DFT results

| Formula | Space group | Case | Functional | Remark | Result | experimental value |
|---|---|---|---|---|---|---|
| wurtzite-type ZnO with magnesium on 50% of the cation sites, filling adjoining basal planes sequentially | - | unstrained Zn24Mg24O48 supercell | DFT (LDA) | not checked against measurements | lattice parameter a 3.221 Å; lattice constant c 5.075 Å | - |
| ScGe | Cmcm | - | RPBE | - | lattice parameter a 4.0662 Å; length of lattice vector b 10.2264 Å; lattice parameter c 3.8202 Å | a = 4.007, b = 10.06, c = 3.762 Å (powder, diffraction, on the paper's own axes) |
| AlN | P6_3mc | wurtzite-type, constant isotropic external pressure p = 4 GPa | DFT-PBEsol | - | lattice parameter a 3.096 Å; lattice parameter c 4.948 Å | - |
| ZB Al0.67Sc0.33N containing silicon dopants on 18.8% of cation sites and compensating cation vacancies at a site fraction of 6.25% | - | cell and ions relaxed to zero stress, single Al20Sc16Si9N48 SQS cell | r²SCAN+rVV10 | not checked against measurements | lattice parameter a 4.491 Å | - |
| A15 Nb3Al | Pm-3n | - | RPBE | the lattice has imaginary phonons at 295 K in one or more functionals | lattice parameter a 5.2273 Å | a = 5.187 Å (Cr3Si type) |
| OsLaGe3 | I4mm | - | DFT-r2SCAN | - | lattice parameter a 4.452 Å; lattice parameter c 10.181 Å | - |
| CeO2 | Fm-3m | fluorite-type structure | DFT-PBEsol | - | lattice parameter a 5.401 Å | a = 5.42 Å (fluorite, high-surface-area catalyst powder aged at 600 C) |
| Pca2₁ Hf0.25Zr0.75O2 with 6.25% Ce on the cation sites | - | cell and ions relaxed to zero stress, single Zr23Hf7Ce2O64 SQS cell | DFT-HSE06 | not checked against measurements | lattice parameter a 5.282 Å; unit-cell dimension along the b axis 5.077 Å; lattice constant c 5.104 Å | - |
| GaN (wurtzite), Ca content 33.3% and Nb content 16.7% of cation sites | - | cell and ions relaxed to zero stress, single Ga24Ca16Nb8N48 SQS cell | DFT-HSE06 | not checked against measurements | lattice parameter a 3.468 Å; lattice constant c 5.404 Å | - |
| MnP-type NiSi | Pnma | - | DFT-PBEsol | - | lattice parameter a 5.1007 Å; length of lattice vector b 3.3578 Å; lattice parameter c 5.5126 Å | a = 5.186, b = 3.331 Å (orthorhombic Pnma, Pnma setting, powder XRD, on the paper's own axes) |
| InZrPt2 | Fm-3m | - | DFT-r2SCAN | the lattice has imaginary phonons at 295 K in one or more functionals | lattice parameter a 6.614 Å | - |
| rocksalt AlN co-doped with 2.08% Zn on the cation sublattice and 2.08% O on the anion sublattice | - | cell and ions relaxed to zero stress, single Al47ZnN47O SQS cell | DFT-r2SCAN | not checked against measurements | lattice parameter a 4.045 Å | - |
| rock-salt AlN co-doped with 25 at.% Mg and 8.33 at.% Mo (cation basis) | - | cell and ions relaxed to zero stress, single Al32Mg12Mo4N48 SQS cell | DFT-r2SCAN | not checked against measurements | lattice parameter a 4.144 Å | - |
| GaN (wurtzite), Sr content 4.17% and Zr content 4.17% of cation sites | - | cell and ions relaxed to zero stress, single Ga44Sr2Zr2N48 SQS cell | DFT-PBEsol | not checked against measurements | lattice parameter a 3.233 Å; lattice constant c 5.225 Å | - |
| ZrO2:(Ta,N) in the polar Pca2₁ phase, 3.12% cation-site Ta and 1.56% anion-site N | - | cell and ions relaxed to zero stress, single Zr31TaO63N SQS cell | DFT-r2SCAN | not checked against measurements | lattice parameter a 5.284 Å; unit-cell dimension along the b axis 5.066 Å; lattice constant c 5.095 Å | - |
| YNiP | P63/mmc | - | DFT-r2SCAN | - | lattice parameter a 3.869 Å; lattice parameter c 15.597 Å | - |
| perovskite NaTaO3 | - | (001) film at -2% biaxial strain, space group Pnma, pseudocubic axes a ≤ b | DFT-PBEsol | not checked against measurements | lattice parameter a 3.813 Å; length of lattice vector b 3.813 Å; lattice parameter c 3.932 Å; formula unit volume V_fu 57.16 Å3; ⟨B–X–B⟩ angle (B = octahedral cation, X = bridging anion) 155.5 deg | - |
| Pca2₁ ZrO2 with Y on 12.5% and Ta on 12.5% of the cation sites | - | cell and ions relaxed to zero stress, single Zr24Y4Ta4O64 SQS cell | DFT-r2SCAN | not checked against measurements | lattice parameter a 5.297 Å; unit-cell dimension along the b axis 5.086 Å; lattice constant c 5.115 Å | - |
| (B, Ta) co-doped anatase TiO2 (1 B_Ti + 1 Ta_Ti in 8 f.u.) | - | lowest in energy of the arrangements tried, cell shape and volume relaxed, space group P1, parent anatase cell axes with a ≤ b | DFT (LDA) | not checked against measurements | lattice parameter a 3.754 Å; length of lattice vector b 3.765 Å; lattice parameter c 9.438 Å; formula unit volume V_fu 33.34 Å3; maximum absolute deviation of the lattice angles α, β, γ from 90° 1.5 deg | - |
| wurtzite AlN with Mg on 12.5% of the cation sites and compensating vacancies on 4.17% of the N sites | - | cell and ions relaxed to zero stress, single Al42Mg6N46 SQS cell | r²SCAN+rVV10 | not checked against measurements | lattice parameter a 3.147 Å; lattice constant c 5.002 Å | - |
| polar orthorhombic (Pca21) ZrO2 with Al on 6.25% of the cation sites and compensating vacancies on 1.56% of the O sites | - | stress-free, one quasi-random Zr30Al2O63 cell | DFT-HSE06 | not checked against measurements | lattice parameter a 5.260 Å; unit-cell dimension along the b axis 5.038 Å; lattice constant c 5.067 Å | - |
| rock salt Al0.67Sc0.33N with Ca on 12.5% of the cation sites and compensating vacancies on 4.17% of the N sites | - | stress-free, one quasi-random Al26Sc16Ca6N46 cell | DFT (LDA) | not checked against measurements | lattice parameter a 4.297 Å | - |
| planar-constrained layered hexagonal phase of AlN with scandium occupying entire c-axis columns at a cation fraction of 50% | - | unstrained Al24Sc24N48 supercell | r²SCAN+rVV10 | - | lattice parameter a 3.487 Å; lattice constant c 4.380 Å | - |
| Be/O co-substituted wurtzite Al0.67Sc0.33N (2.08% of cation sites Be, 2.08% of anion sites O) | - | cell and ions relaxed to zero stress, single Al31Sc16BeN47O SQS cell | DFT (LDA) | not checked against measurements | lattice parameter a 3.244 Å; lattice constant c 4.906 Å | - |
| vacancy-compensated ZB Ga0.75Sc0.25N (2.08% of cation sites and 2.08% of N sites vacant) | - | cell and ions relaxed to zero stress, single Ga35Sc12N47 SQS cell | DFT-r2SCAN | - | lattice parameter a 4.609 Å | - |
| Hf2Si | I4/mcm | - | DFT-PBEsol | - | lattice parameter a 6.5096 Å; lattice parameter c 5.1461 Å | a = 6.48, c = 5.21 Å (tetragonal) |
| indium-doped wurtzite GaN (16.7% of cation sites) | - | (0001) growth plane, +2% biaxial strain, disorder represented by a single quasi-random Ga40In8N48 supercell | DFT (LDA) | not checked against measurements | lattice parameter a 3.275 Å; lattice constant c 5.168 Å | - |
| Hf0.5Zr0.5O2 (polar orthorhombic Pca2₁) doped with Gd on 12.5% of the cation sublattice and charge-balanced by vacancies on 3.12% of O sites | - | (001) growth plane, 0% biaxial strain, disorder represented by a single quasi-random Hf14Zr14Gd4O62 supercell | r²SCAN+rVV10 | not checked against measurements | lattice parameter a 5.267 Å; unit-cell dimension along the b axis 5.087 Å; lattice constant c 5.138 Å | - |
| rock-salt AlN doped with 50 at.% In (cation basis) | - | cell and ions relaxed to zero stress, single Al24In24N48 SQS cell | r²SCAN+rVV10 | not checked against measurements | lattice parameter a 4.398 Å | - |
| TiRe | Pm-3m | - | RPBE | - | lattice parameter a 3.136 Å | a = 3.118 Å (diffraction) |
| perovskite SrTiO3 with 2 La for Sr and 2 Ga for Ti in 8 formula units | - | one quasi-random cell, stress-free, space group Amm2, pseudocubic axes a ≤ b ≤ c | DFT (LDA) | not checked against measurements | lattice parameter a 3.836 Å; length of lattice vector b 3.859 Å; lattice parameter c 3.859 Å; formula unit volume V_fu 57.12 Å3; ⟨B–X–B⟩ angle (B = octahedral cation, X = bridging anion) 167.0 deg; maximum absolute deviation of the lattice angles α, β, γ from 90° 0.3 deg | - |
| anatase TiO2 co-doped with 1 Sr substituting for Ti and 2 interstitial H per 8 formula units | - | lowest in energy of the arrangements tried, cell shape and volume relaxed, space group P2, parent anatase cell axes with a ≤ b | DFT-PBEsol | not checked against measurements | lattice parameter a 3.748 Å; length of lattice vector b 3.748 Å; lattice parameter c 10.649 Å; formula unit volume V_fu 37.38 Å3; maximum absolute deviation of the lattice angles α, β, γ from 90° 1.1 deg | - |